crystal & symmetry & system & measured & functional & remark & result \\
\hline
Dy$_2$Ti$_2$O$_7$ & C2/m & - & - & B3LYP & 4f levels left out & computed direct gap E$_g$^dir 5.95 eV \\
Sm$_2$SiO$_5$ & C2/c & - & - & DFT-r2SCAN & 4f moments left out & net magnetization 0.0 Bohr magnetons per atom \\
Be$_2$B$_2$O$_5$ & P2$_1$ & - & - & DFT-r2SCAN & - & net magnetization 0.0 Bohr magnetons per atom \\
PbRuTeO$_6$ & P-31c & - & - & r2SCAN+rVV10 & - & net magnetization 0.0 Bohr magnetons per atom \\
CaMoO$_3$ & Pnma & - & formation enthalpy = -299.4 kcal/mol (298 K) & DFT-HSE06 & - & formation enthalpy -2.4 eV per atom \\
SrGaS$_3$ & Pbca & - & - & r2SCAN+rVV10 & - & volume 23 Å3/atom \\
TlCu$_3$Ti$_2$S$_5$ & P-6m2 & double counting: fixed, bands: pbesol, kelvin: 600 & - & PBEsol+DMFT at 600 K with a fixed double counting, paramagnetic & - & PM-state E$_{gap}$ (DMFT) 0.0 eV; correlation-induced mass enhancement calculated with DMFT 1.82; linear specific-heat coefficient γ (DMFT, per f.u.) 63.0 mJ/(mol K²); largest long-time local moment (z component, paramagnetic DMFT) 0.81 μ_B; maximum DMFT instantaneous local moment √⟨m_z²⟩ 1.65 μ_B \\
Ta$_3$V & Pmm2 & - & - & DFT-r2SCAN & - & volume 17 Å3/atom \\
Al$_3$C$_2$N & P6$_3$/mmc & - & - & DFT-r2SCAN & - & calculated density 3.03 g/cm3; energy relative to competing phases 98 meV/atom; cohesive energy per atom 5.71 eV per atom \\
AgCuFeO$_2$ClF & P4/nmm & couplings: orders-hse06, transition: Néel, kelvin: 300 & - & UppASD on a fit to orders in HSE06 & - & highest magnon frequency at 300 K 45.9 THz; linewidth of the highest-frequency magnons at 300 K 8.0 THz; Néel temperature T$_N$ adopted in atomistic spin dynamics (ASD) 407 K \\
Ba$_3$SiSe$_5$ & I4/mcm & - & - & SCAN & - & net magnetization 0.0 Bohr magnetons per atom \\
LuAlO2F2 & C2/c & - & - & DD-r2SCANH with spin-orbit coupling & - & DD-r2SCANH minimum direct gap minus fundamental gap 0.00 eV \\
Ba$_2$Sr$_2$BeO$_5$ & P2$_1$2$_1$2$_1$ & - & - & the learned potential PET-MAD, at its own relaxed structure and not DFT's & - & volume after relaxation with a machine learning potential 17.16 Å3/atom; ML-potential energy of formation for structures optimised with the same potential -2.873 eV per atom; MLIP energy above competing phases (MLIP-relaxed structures) 70 meV/atom \\
Li2AgBi & Pnma & (301) surface & - & r2SCAN+D4 & - & E$_{vac}$ − E$_F$ 3.2 eV \\
CaBi$_2$ZrS$_6$ & C2/c & - & - & DFT-r2SCAN & - & volume 27 Å3/atom \\
VSi(BO$_3$)$_2$ & R-3 & - & - & r2SCAN+U & - & volume 8 Å3/atom \\
alpha-Al2O3 & R-3c & - & band gap = 8.8 eV & DFT-HSE06 & - & computed direct gap E$_g$^dir 8.10 eV \\
GaTi$_4$N$_3$(10-10) surface & P6$_3$/mmc & - & - & DFT-r2SCAN & - & surface energy per unit area 2.0 J/m2 \\
CoPdS$_2$ & Pmmm & - & - & DFT-r2SCAN & - & net magnetization 0.0 Bohr magnetons per atom \\
AgPdNbO4 & C2 & - & - & DFT-r2SCAN & - & net magnetization 0.0 Bohr magnetons per atom \\
AlSn$_3$Sb$_3$ & P3m1 & - & - & r2SCAN+rVV10 & - & formation enthalpy -0.1 eV per atom \\
AlHfBO5 & C2/c & - & - & DFT-r2SCAN & - & volume 9 Å3/atom \\
CdMn$_2$UO$_6$ & R3 & - & - & r2SCAN+U & - & calculated density 7.06 g/cm3; energy relative to competing phases 33 meV/atom \\
Mn$_3$Ni$_{24}$Ge$_5$ & P4/mmm & - & - & DFT-r2SCAN & - & volume 11 Å3/atom \\
V5O6 & C2/m & (10-1) surface & - & DFT-r2SCAN & - & E$_{vac}$ − E$_F$ 2.5 eV \\
TlMg2RuO6 & R3 & - & - & DFT-HSE06 & - & largest local moment 1.57 μ_B; magnetisation μ$_{0M}$ 0.00 T; magnetic energy difference ΔE = E$_{other}$ − E$_{FM}$ (lowest-energy other order) -22.7 meV per magnetic atom \\
yuanjiangite (AuSn) & - & - & - & DFT-r2SCAN & - & net magnetization 0.0 Bohr magnetons per atom \\
B$_6$S & Pmna & - & - & r2SCAN+rVV10 & - & shear elastic modulus 150 GPa; Young modulus 342 GPa \\
Mn$_2$Pt & P4/mmm & - & - & DFT-r2SCAN & - & K$_0$ 138 GPa \\
Y$_3$CuO$_5$ & P2$_1$/m & - & - & r2SCAN+rVV10 & - & calculated density 5.01 g/cm3; energy relative to competing phases 40 meV/atom; cohesive energy per atom 6.81 eV per atom \\
NiCoScF$_7$ & C222$_1$ & - & - & r2SCAN+U & - & volume 12 Å3/atom \\
Sc$_5$Si$_6$ & Cmmm & - & - & DFT-r2SCAN & - & formation enthalpy -0.8 eV per atom \\